Simulation summary

Compound  Symmetry  Case  Method  Remark  Calculated bandgap [eV]  measured
Cd1 Hg1 O6 Zn4  P3m1, no. 156  -  MS0  -  0.00  -
Co1 Ge1 Ni1 Si1  Pm, no. 6  -0.5% (001) biaxial strain  r²SCAN  -  0.00  -
C2H7N3O2  P-1, no. 2  -  vdW-DF2  -  3.60  -
T′-La2CuO4  I4/mmm  -  HSE  -  0.00  -
As4 Hf1 Pd4 Zr2  Pm, no. 6  +2.25% uniaxial deformation along [001], cell otherwise fixed  HSE  -  0.00  -
In4 N1 P2 Sb1  Pm, no. 6  -  HSE  -  0.00  -
Ag1 Cu1 Ga4 Pt2  Pm, no. 6  -  HSE12s  -  0.00  -
Ge1 N8 Si4 Sn1  Pm, no. 6  uniaxially strained by -0.5% along [100]  GGA-PBEsol  -  2.79  -
Fe1 P2 S4  C2/m, no. 12  -  LDA  -  0.00  -
Cl1 I3 Mo1  P6_3mc, no. 186  -  evGW0@r2SCAN  -  2.76  -
O6 Pd2 Se1 Te1  Cm, no. 8  uniaxially strained by +1% along [010]  HSE  -  2.59  -
F2 O6 P2 Si1  P-3, no. 147  -1.5% (0001) biaxial strain  HSE06+D3  -  8.65  -
Lu3 Nb1 O7  Cmcm, no. 63  cell parameters taken from La3NbO7  HSE  -  4.12  unstrained Lu3 Nb1 O7 (alloy, Fm-3m): band gap = 3.8 eV (absorption edge in optical transmission)
CH7Ga3O  P-1, no. 2  -  HSE06+D3(BJ)  -  3.65  -
Li1 O3 Ru1  R-3, no. 148  -  GGA-PBEsol  doubtful: the gap is so narrow that the bands may be crossed or inverted  0.02  -
trigonal barium silicide  P-3m1, no. 164  uniaxially strained by +0.8% along [11-20]  HSE  -  0.00  unstrained BaSi2 (phase not stated): band gap = 1.3 eV (indirect, approximate)
Ba1 Ga1 O6 Ti2  Cm, no. 8  -  r²SCAN  -  0.19  -
Al8 Mo1  I4/mmm, no. 139  -  MS0  -  0.00  -
Ru4IrPdGe2  P-4m2  on the lattice of Fe4IrPdGe2  rev-vdW-DF2  -  0.00  -
Mo3 Ti5  P4/mmm, no. 123  uniaxially strained by -0.75% along [001]  PBEsol+DMFT  -  0.00  unstrained Ti0.625Mo0.375 (alloy, bcc, Im-3m): band gap = 0 eV (a metal, no gap)
Fe3N2  I4/mmm  spins alternating (110) planes  HSE  -  0.00  -
Cu1 Li14 Mn1 O9  P3, no. 143  +3% equibiaxial strain in (0001), other strain components zero  HSE  doubtful  0.96  -
Mo2 Se8 Sn1 Zr1  P2/m, no. 10  P = 2 GPa  GFN1-xTB (tight binding)  -  0.00  -
ZrGeO4  I41/a  -  vdW-DF  -  4.02  -